Within PBE0, NaLa(CO₃)₂ (Pmc2₁, orthorhombic) is found to have a volume of 12 Å³/atom. In the lab, YbNiSb (F-43m) shows a volume of 20.23 Å³/atom (diffraction). YbNiSb (F-43m) was studied in r2SCAN, where its volume equals 21 Å³/atom. Within r²SCAN+rVV10, CaMn₂N₂ (I4/mmm, tetragonal) is found to have a volume of 12 Å³/atom. Experimentally, RbVF3 (Pm-3m) has a volume of 14.63 Å³/atom (diffraction). Within r²SCAN+U, RbVF₃ (P6₃mc, hexagonal) is found to have a volume of 17 Å³/atom. Mg₅In (R3, rhombohedral) was studied in r2SCAN, where its volume equals 23 Å³/atom. Experimentally, LaMoBO6 (P21/c) has a volume of 12.84 Å³/atom (173 K, diffraction). LaMoBO₆ (P2₁, monoclinic) was studied in r²SCAN+rVV10, where its volume equals 16 Å³/atom. K₂Pt₃S₄ (Fddd, orthorhombic) was studied in PBEsol, where its volume equals 23 Å³/atom. Na₂LiSb (F4̄3m, cubic) was studied in r²SCAN+rVV10, where its volume equals 23 Å³/atom. RbMnFeS₃ (Pnna, orthorhombic) was studied in r2SCAN, where its volume equals 25 Å³/atom. Within r2SCAN, Ba₂CaAl₃Si₃ (P3̄1m, trigonal) is found to have a volume of 26 Å³/atom. K₃Mn₂P₂F (R3̄m, rhombohedral) was studied in r2SCAN, where its volume equals 24 Å³/atom. Within PBE, YNb4N5 (R-3m) is found to have a volume of 11 Å³/atom.